Crystal  Symmetry  Functional  Calculated energy band gap [eV]  experiment
BaZrN₂  P4/nmm  r2SCANh  2.1  band gap 1.97 eV (polycrystal, optical absorption edge)
LiRhGeO₄  P4₁22  HSE06  4.0  -
LaAs  F4̄3m  r2SCANh  2.1  -
MgBe₂F₆  P4₃2₁2  HSE06  9.4  -
CuMoO4  P21/m  HSE06  3.7  -
BaTa2O6  P63/mcm  DD-r2SCANH with spin-orbit coupling  7.1  BaTa2O6 (orthorhombic): band gap 4.1 eV
Ga₂₀Nb₄SiO₄₀  C2/m  HSE06  1.9  -
Ba2Ti5O9  P4/mmm  r2SCAN  0.0  -
FeTaO4  I41md  HSE06  3.5  -
Rb2Cu2ZrTe4  C222  DD-r2SCANH with spin-orbit coupling  2.2  -
PdSnS  Pca2₁  HSE06  0.3  -
ZnBeTe₂  Pna2₁  HSE06  2.8  -
RbScTe₂  P3̄m1  HSE06  1.6  -
Ag3Ga2Te5  C2  r2SCAN  0.0  -
Na₃LiMo₆Se₈  P1  r2SCAN  1.3  -
La₃Fe₂Sb₆  P2₁/m  r2SCAN  0.0  -
V₄Re  I4/m  r2SCAN  0.0  -
Bi₂O₂S  Pnnm  HSE06  1.6  -
Fe₂TiSi  Fm3̄m  HSE06  1.9  Fe2TiSi (full Heusler L2_1, Fm-3m): band gap 0.4 eV (film, 300 K, optical absorption)
VAlSi₁₄C₁₆  P3m1  r2SCAN  1.0  -
Si₃C₃H₄  Imm2  r2SCANh  3.5  -
Lu₅Ag₂Sb  I4/mcm  r2SCAN+rVV10  0.0  -
RbLa₄Sb₃S₂  R3m  HSE06  0.3  -
BeGaSiN₃  P2₁  an optimally tuned hybrid with spin-orbit coupling  6.4  -
Sr₃In₂O₅Cl₂  P4₂/mnm  r2SCAN+rVV10  2.6  -
Mg₂TeSe  Pmmn  HSE06  1.9  -
MgZnP₄  P2₁/c  HSE06  1.6  -
Y₈Al₃AsO₁₉  P2₁  HSE06  5.7  -
HgIn₄Se₃  Pmn2₁  HSE06  0.1  -
LiBa₃SbO₆  R3̄c  r2SCAN  3.9  -
TlBaBiTeO₆  F4̄3m  G0W0 with spin-orbit coupling  2.7  -
Sr₃Sc₂Si₃O₁₂  Ia3̄d  HSE06  5.5  -